{"formula": "PbSi3", "sg": "P3m1", "xc": "DFT-PBE", "density of states within about 0.2 eV of the Fermi energy [states/eV per atom]": 0.177, "avg. Fermi velocity vF [10⁵ m/s]": 3.778}
{"formula": "H4FeO2Cl2", "sg": "C2/m", "case": "+1.5% biaxial strain in the (010) plane, other dimensions held", "xc": "DFT-PBEsol", "highest spin magnetic moment among all atomic sites [μ_B]": 3.284, "E_strain [meV atom⁻¹]": 1.002, "mean in-plane normal stress in the tension-positive convention [GPa]": 0.863}
{"formula": "PtNiSi", "sg": "F-43m, cubic", "xc": "SevenNet-0 (machine-learned potential)", "speed of sound (longitudinal, polycrystalline) [km s⁻¹]": 4.485, "shear sound speed (polycrystalline) [km s⁻¹]": 1.586, "Debye temperature from elastic constants [K]": 221.4}
{"formula": "InGaO₃", "sg": "C2/m, monoclinic", "xc": "HSE06@PBE", "calculated band gap [eV]": 3.03, "measured": "band gap 3.3 eV (β-Ga2O3 type, approximate)"}
{"formula": "sodium bismuth sulfide", "sg": "P4/mmm, tetragonal", "xc": "DFT-r2SCAN", "mean atomic volume [Å^3/atom]": 22.8}
{"formula": "AuPd₃Sn₄", "sg": "C2/m, monoclinic", "xc": "MACE-MPA-0 (machine-learned potential)", "mean atomic volume [Å^3/atom]": 21.5}
{"formula": "molybdenum monoarsenide", "sg": "P6₃/mmc, hexagonal", "xc": "DFT (LDA)", "density of states within about 0.4 eV of the Fermi energy [states/eV per atom]": 0.541}
{"formula": "anti-NiAs-type niobium nitride", "xc": "DFT-PBEsol", "density of states within about 0.2 eV of the Fermi energy [states/eV per atom]": 0.206, "avg. Fermi velocity vF [10⁵ m/s]": 4.713}
{"formula": "Fe₂Ni", "sg": "Cmmm, orthorhombic", "xc": "DFT-PBE", "density of states within about 0.4 eV of the Fermi energy [states/eV per atom]": 1.051, "spin polarisation near the Fermi level [%]": -43.71, "highest spin magnetic moment among all atomic sites [μ_B]": 2.567, "energy per atom referenced to the I4/mmm atomic arrangement [meV atom⁻¹]": 25.90}
{"formula": "AlCu", "sg": "P4/mmm", "case": "-0.75% uniaxial strain along [110]", "xc": "DFT-PBEsol", "mean transverse strain ε_trans [%]": 0.248}
{"formula": "Cs2AgSbBr6", "sg": "P4/mmm", "case": "P4/mmm order with 33% unlike pairs", "xc": "DFT-r2SCAN", "density of states within about 0.4 eV of the Fermi energy [states/eV per atom]": 0.108}
{"formula": "Sn₂Ge₃C₃", "sg": "P3m1, trigonal", "xc": "LAK", "mean atomic volume [Å^3/atom]": 17.7}
{"formula": "ZrTaC₂", "sg": "Pmmm, orthorhombic", "xc": "PBEsol+SOC", "calculated band gap [eV]": 0.00}
{"formula": "zinc-blende copper(I) chloride", "case": "uniaxial [001] strain of +2%, laterally clamped", "xc": "RPBE", "E_strain [meV atom⁻¹]": 0.759, "uniaxial stress (tension positive) [GPa]": 0.888}
{"formula": "PbCdTe₂", "sg": "R3m, rhombohedral", "xc": "PBE+D3(BJ)", "electron effective mass m* [m_0]": 0.35}
{"formula": "In₂AlSb₃", "sg": "P3m1, trigonal", "xc": "DFT-PBEsol", "elastic tensor component C44 [GPa]": 20.31, "Poisson's ratio νH in the Hill approximation": 0.286, "theoretical Vickers hardness (Hv, empirical model) [GPa]": 3.473, "speed of sound (longitudinal, polycrystalline) [km s⁻¹]": 3.825, "shear sound speed (polycrystalline) [km s⁻¹]": 2.092, "Debye temperature from elastic constants [K]": 217.1}
{"formula": "Ge₃C", "sg": "Cm, monoclinic", "xc": "GFN1-xTB (tight binding)", "mean atomic volume [Å^3/atom]": 18.2}
{"formula": "Mn₃Co₆In₂Sb", "sg": "P-3m1, trigonal", "xc": "DFT-PBEsol", "remark": "doubtful", "density of states within about 0.4 eV of the Fermi energy [states/eV per atom]": 0.590}
{"formula": "FePtNi", "sg": "P3m1", "case": "-1.5% biaxial strain in the (0001) plane", "xc": "DFT-PBEsol", "density of states within about 0.2 eV of the Fermi energy [states/eV per atom]": 0.828, "avg. Fermi velocity vF [10⁵ m/s]": 4.211, "spin polarisation near the Fermi level [%]": -56.87, "highest spin magnetic moment among all atomic sites [μ_B]": 2.810}
{"formula": "ordered In₀.₂₅Ga₀.₇₅N", "sg": "P3m1, trigonal", "xc": "revPBE+D3(BJ)", "formation enthalpy [eV/atom]": -0.34}
{"formula": "cesium magnesium fluoride", "sg": "Pm-3m, cubic", "xc": "PBE+D3(BJ)", "calculated smallest direct gap [eV]": 6.872}
{"formula": "gray As", "sg": "R-3m", "xc": "PET-OMAD-S (machine-learned potential)", "remark": "doubtful: it includes the strain energy of another functional's geometry", "total-energy difference E − E_Cmce [meV atom⁻¹]": -34.67}
{"formula": "cubic double perovskite Cs₂InSbBr₆", "case": "biaxial ε∥ = -3%, (111) plane", "xc": "DFT-HSE06", "calculated smallest direct gap [eV]": 0.154}
{"formula": "fluorite-type SiO2", "sg": "Fm-3m", "xc": "DFT-r2SCAN", "mean atomic volume [Å^3/atom]": 7.8, "measured": "SiO2 (P3121): volume 12.56 Å³/atom (diffraction)"}